First-principles data

crystal & symmetry & case & functional & calculated minimum direct band gap [eV] & measured \\
\hline
Y₂O₃ (yttrium oxide) & R3̄m, #166 & - & r²SCAN+rVV10 & 2.149 & Y2O3 (bixbyite, Ia-3): band gap = 5.5 eV \\
ScBN₂ & R3, #146 & - & PBE+D3(BJ) & 0.605 & - \\
Ca2NH & P-3m1 & +3% shear strain between [11-20] and [1-100] & HSE06@PBE & 2.765 & - \\
orthorhombic barium titanate & - & +1.5% [001] uniaxial strain & HSE06 & 4.079 & unstrained BaTiO3 (tetragonal, P4mm): smallest direct gap = 3.13 eV (single crystal, 298 K, from k^2 extrapolation, optical absorption edge) \\
GaAlN2 & P3m1 & -1% biaxial strain in the (0001) plane & GW (G0W0 from PBE) & 3.940 & - \\
AlGaInN₃ & P3m1, #156 & +3.6% [112̄0] uniaxial strain & r²SCAN & 1.050 & - \\
LaLuO3 & P3m1 & -2.4% biaxial strain in the (0001) plane, other dimensions held & PBE & 4.436 & unstrained LaLuO3 (perovskite, Pnma): optical gap = 5.6 eV \\
KLaSiS4 & P21/m & -0.5% uniaxial strain along [100] & HSE06@PBE & 3.860 & - \\